Y₂Pt₂SiTe [R3m, no. 160] / PET-OMat-S (machine-learned potential) / bulk modulus K 87 GPa
C [Fd-3m, no. 227] / GGA-PBE / bulk modulus K 430 GPa; vs experiment: bulk modulus = 443 GPa (diamond)
Mg₂Zn₃O₅ [R3m, no. 160] / MACE-MPA-0 (machine-learned potential) / bulk modulus K 125 GPa
bcc Nb / vdW-DF-cx / bulk modulus K 188 GPa; vs experiment: bulk modulus = 168 GPa (adiabatic)